DFT results

crystal; space group; system; observed; method; result
HfZrS3Se; -; P substituting for S (site 1 of 3) in a sheet, 5.56% P; -; LDA; "theoretical widest band gap in the vicinity of the Fermi level 0.555 eV; theoretical HOMO-LUMO energy gap ΔE_HL 0.000 eV"
monoclinic GaAl3Sb2As2; Pm; -; -; r2SCAN+rVV10; "theoretical widest band gap in the vicinity of the Fermi level 0.659 eV; theoretical HOMO-LUMO energy gap ΔE_HL 0.659 eV"
orthorhombic CdZnSiO4; I2_12_12_1; P_O (site 2 of 2), 1 in 16; -; HSE06; "theoretical widest band gap in the vicinity of the Fermi level 2.150 eV; theoretical HOMO-LUMO energy gap ΔE_HL 2.150 eV; net spin magnetic moment per cell 1 μ_B; highest spin magnetic moment among all atomic sites 0.364 μ_B"
orthorhombic Ta3NbO10; Amm2; H_O (site 3 of 6), 1 in 20; -; LDA; "theoretical widest band gap in the vicinity of the Fermi level 2.680 eV; theoretical HOMO-LUMO energy gap ΔE_HL 0.000 eV"
orthorhombic Si2SnGe; Pmm2; Ge_Sn⁰ (site 2 of 2), 24-atom cell; -; HSE06; "theoretical widest band gap in the vicinity of the Fermi level 0.808 eV; theoretical HOMO-LUMO energy gap ΔE_HL 0.808 eV"
trigonal W3MoSe6Te2; P3m1; Se_Te⁰ (site 1 of 2), 36-atom cell; -; PBE0@PBE; "theoretical widest band gap in the vicinity of the Fermi level 1.607 eV; theoretical HOMO-LUMO energy gap ΔE_HL 1.607 eV"
monoclinic BiSbSeTe2; Cm; -; -; PBE0; "theoretical widest band gap in the vicinity of the Fermi level 1.037 eV; theoretical HOMO-LUMO energy gap ΔE_HL 1.037 eV"
rhombohedral Y2Sc2InN5; R3m; Sc_Y⁰ (site 1 of 2), 30-atom cell; -; HSEsol; "theoretical widest band gap in the vicinity of the Fermi level 1.485 eV; theoretical HOMO-LUMO energy gap ΔE_HL 1.485 eV"
monoclinic AlGaB4N6; Pm; -; -; HSE03; "theoretical widest band gap in the vicinity of the Fermi level 3.881 eV; theoretical HOMO-LUMO energy gap ΔE_HL 3.881 eV"
MgZnGe2O6; R3; neutral Ge-on-Mg antisite, 40-atom cell; -; HSE06@PBE; "theoretical widest band gap in the vicinity of the Fermi level 2.631 eV; theoretical HOMO-LUMO energy gap ΔE_HL 2.396 eV"
InGaP2; Pm; neutral Ga-on-In antisite (site 1 of 3), 24-atom cell; undoped InGaP2 (alloy, F-43m): band gap = 1.9 eV (295 K); optB88-vdW; "theoretical widest band gap in the vicinity of the Fermi level 0.822 eV; theoretical HOMO-LUMO energy gap ΔE_HL 0.822 eV"
rhombohedral Bi2Se3; R-3m; Cl substituting for Se (3-fold site), under -1% of biaxial strain in the (0001) plane, 8.33% Cl; undoped Bi2Se3 (tetradymite, R-3m): band gap = 0.27 eV (298 K); rev-vdW-DF2; "theoretical widest band gap in the vicinity of the Fermi level 0.394 eV; theoretical HOMO-LUMO energy gap ΔE_HL 0.000 eV"
tetragonal tin nitride (Sn3N4); I4_1/amd; Ga_Sn (4-fold site), 1 in 12; undoped Sn3N4 (Fd-3m): band gap = 1.6 eV (powder, soft X-ray absorption and emission spectroscopy); LDA; "theoretical widest band gap in the vicinity of the Fermi level 0.796 eV; theoretical HOMO-LUMO energy gap ΔE_HL 0.000 eV"
triclinic Ga2AlAs3; P1; -; -; PBE0@PBE; "theoretical widest band gap in the vicinity of the Fermi level 2.199 eV; theoretical HOMO-LUMO energy gap ΔE_HL 2.199 eV"
trigonal YAl3In2N6; P3m1; -; -; HSEsol; "theoretical widest band gap in the vicinity of the Fermi level 2.178 eV; theoretical HOMO-LUMO energy gap ΔE_HL 2.178 eV"
rhombohedral GaAlSb2; R3m; -; -; HSE06@PBE; "theoretical widest band gap in the vicinity of the Fermi level 0.808 eV; theoretical HOMO-LUMO energy gap ΔE_HL 0.808 eV"
trigonal antimony triiodide; -; As_Sb, 1 in 8; undoped SbI3 (R-3): band gap = 2.3 eV; HSE06; "theoretical widest band gap in the vicinity of the Fermi level 2.675 eV; theoretical HOMO-LUMO energy gap ΔE_HL 2.675 eV"
rhombohedral Cd3HgSe4; R3m; V_Hg⁰, 32-atom cell; -; rev-vdW-DF2; "theoretical widest band gap in the vicinity of the Fermi level 0.350 eV; theoretical HOMO-LUMO energy gap ΔE_HL 0.000 eV"
trigonal In2AlSb3; P3m1; In_Al⁰, 24-atom cell; -; HSE06@PBE; "theoretical widest band gap in the vicinity of the Fermi level 1.028 eV; theoretical HOMO-LUMO energy gap ΔE_HL 1.028 eV"
hexagonal InAlO3; P6_3/mmc; V_O⁰ (3-fold site), 30-atom cell; -; HSE06; "theoretical widest band gap in the vicinity of the Fermi level 1.786 eV; theoretical HOMO-LUMO energy gap ΔE_HL 1.786 eV"
tetragonal SiGe5N8; I-4; O_i⁰, 28-atom cell; -; HSE06@PBE; "theoretical widest band gap in the vicinity of the Fermi level 3.484 eV; theoretical HOMO-LUMO energy gap ΔE_HL 3.484 eV"
Ta3NbN4O4; Cm; -; -; PBE0@PBE; "theoretical widest band gap in the vicinity of the Fermi level 4.046 eV; theoretical HOMO-LUMO energy gap ΔE_HL 4.046 eV"
trigonal GaAl2Sb3; P3m1; V_Al⁰ (site 2 of 2), 24-atom cell; -; r²SCAN; "theoretical widest band gap in the vicinity of the Fermi level 0.512 eV; theoretical HOMO-LUMO energy gap ΔE_HL 0.000 eV"
rhombohedral InGaAl2O6; R3; -; -; HSE06@PBE; "theoretical widest band gap in the vicinity of the Fermi level 4.613 eV; theoretical HOMO-LUMO energy gap ΔE_HL 4.613 eV"